DFT results

According to r2SCAN, monoclinic HfGeTi2O8 (P2, monoclinic) ((001)-plane biaxial strain: +2.4%, cell clamped out of plane) has an average in-plane normal stress (+ tensile, − compressive) of 10.32 GPa. According to MACE-MPA-0+D3(BJ) (machine-learned potential), Zn2SbI (P3m1) has an atomic volume of 31.8 Å³/atom. At the PBEsol level, rutile titanium dioxide (+1% uniaxial deformation along [001]) (remark: doubtful) shows a lowest ω_opt(Γ) (< 0 if imaginary) of 29.53 1/cm. At the WC level, monoclinic scandium aluminate (C2/m, monoclinic) (remark: doubtful) shows a direction-averaged hole mass m_h (harmonic mean) of 2.158 m_e. At the r2SCAN level, Pb2ZrTiO6 (P4/mmm) shows a computed band-gap energy of 1.99 eV. At the PET-OMat-S (machine-learned potential) level, cubic PbLaNi2S6 (Fm-3m, cubic) shows an E_form of -0.55 eV atom⁻¹. At the PBE level, trigonal Ga3Al5As8 (P3m1, trigonal) ((11-20)-plane biaxial strain: +2.4%, cell clamped out of plane) shows an electron effective mass of 0.05 m_e. According to PBE+U, orthorhombic Ni3Al2O6 (Pnnm, orthorhombic) has an atomic volume of 10.9 Å³/atom. According to PET-OMat-S (machine-learned potential), orthorhombic VNbO4 (Cmmm, orthorhombic) ((001) biaxial strain, ε = -1.6%) has an atomic volume of 11.4 Å³/atom. According to LDA, Ti2N2ClBr (Pmm2) (+0.75% biaxial strain in the (001) plane) has a computed min. direct gap of 0.463 eV. According to LDA, HfTiSi2 (P21/m) (+1% uniaxial strain along [010]) has a unit-cell edge length a of 5.061 Å, a cell parameter along the b axis of 3.697 Å, a lattice constant c of 6.602 Å, a density ρ of 7.599 g/cm³, an average nearest-neighbour interatomic distance of 2.509 Å and a shortest Hf nearest-neighbour distance of 2.613 Å. As measured, NbC (Fm-3m) has a shear modulus of 182 GPa and a Young's modulus of 455 GPa (nanoindentation). According to PBE, hexagonal niobium carbide (P63/mmc, hexagonal) has an average DOS within approximately ±0.2 eV of the Fermi level of 0.480 states/eV per atom, a Fermi velocity averaged over the Fermi surface of 4.248 10⁵ m/s, a VRH shear modulus G of 134.7 GPa, an E_VRH of 350.9 GPa, an elastic tensor component C11 of 536.7 GPa and an elastic tensor component C12 of 167.7 GPa.